## sphalerite ZnTe, pressurized to 1.5 GPa
LDA results
volume per atom: 26.0 Å³ per atom
lab value: ZnTe (F-43m) at ambient pressure: volume = 28.22 Å³/atom (diffraction)

## ordered AlAs₀.₅P₀.₅ [P4̄m2], (4+4) SL
PET-OMat-S+D3(BJ) (machine-learned potential) results
volume per atom: 21.5 Å³ per atom

## O3-NaCoO2 [R-3m]
PBE results
volume per atom: 9.7 Å³ per atom

## zinc-blende AlP [F4̄3m], pressurized to 6 GPa
GFN1-xTB (tight binding) results
volume per atom: 20.0 Å³ per atom

## intermetallic Pt₂Ga₃ [P3̄m1]
PBEsol results
volume per atom: 16.3 Å³ per atom
lab value: volume = 15.95 Å³/atom (diffraction)

## lithium platinum antimonide Li₂PtSb [F4̄3m]
LDA results
volume per atom: 15.0 Å³ per atom

## cubic Li₃Sb, under uniaxial strain of +1% in the [111] direction
vdW-DF-cx results
volume per atom: 18.0 Å³ per atom
lab value: unstrained Li3Sb (Fm-3m): volume = 17.64 Å³/atom (diffraction)

## rubidium calcium arsenide RbCaAs [P4/nmm]
rev-vdW-DF2 results
volume per atom: 34.8 Å³ per atom